When HgSnF6 (R-3) (lattice fixed to that of HgVF6) is calculated with GW (G0W0@HSE06), the theoretical direct band gap is 6.375 eV.
When C14H12O8S4 (P-1) is calculated with r2SCAN+D3(BJ), the theoretical direct band gap is 0.925 eV.
We ran HSE06 on Sn2SiGe2 (R3m) (remark: doubtful) and found that its theoretical direct band gap is 0.387 eV.
When Pb4CdS2Te3 (Cm) is calculated with PBEsol, the theoretical direct band gap is 0.565 eV.
We ran LDA on Ba3As2S8 (P-3m1) ((0001) plane strained biaxially by +1.5%, remaining dimensions unchanged) and found that its theoretical direct band gap is 1.088 eV.
We ran WC on GaAl3B2N6 (P3m1) and found that its theoretical direct band gap is 3.745 eV.
When C6H12O2 (P-1) is calculated with HSE06+D3, the theoretical direct band gap is 7.221 eV.
We ran PBEsol+D3 on Mg2AlSbN4 (Pmn21) (+1.5% uniaxial strain along [001]) and found that its theoretical direct band gap is 1.742 eV.
We ran HSE06 on CaZrSe3 (Pnma) and found that its theoretical direct band gap is 1.051 eV.
We ran HSE06 on Sc4SSeTe4 (R3m) and found that its theoretical direct band gap is 1.296 eV.
Experiment gives unstrained SrCuSF (P4/nmm) a band gap of 3.1 eV. We ran MGGAC on SrCuSF (P4/nmm) (-3.6% uniaxial strain along [001]) and found that its theoretical direct band gap is 2.421 eV.
We ran LDA on CF4 phase II and found that its theoretical direct band gap is 9.108 eV.
When Ca2ZnSb2 (C2/m) (+1% biaxial strain in the (010) plane) is calculated with r2SCAN+SOC (remark: doubtful: the gap is so narrow that the bands may be crossed or inverted), the theoretical direct band gap is 0.164 eV.
When unstrained LiAlSe2 (Pna21) is measured, the band gap is 3.6 eV (powder, optical band gap). When LiAlSe2 (I-42d) (-0.8% uniaxial strain along [100]) is calculated with HSE06, the theoretical direct band gap is 4.010 eV, the orientationally averaged effective hole mass (harmonic average) is 0.570 m0, the energy difference ΔE with respect to the unstrained lattice is 0.181 meV atom⁻¹ and the uniaxial stress (tension positive) is -0.294 GPa.
When C2H6Zn (P21/c) is calculated with HSE12, the theoretical direct band gap is 6.111 eV.
We ran PBEsol on calcite-type FeBO3 (R-3c) (-1% axial strain in the [0001] direction) and found that its theoretical direct band gap is 0.622 eV.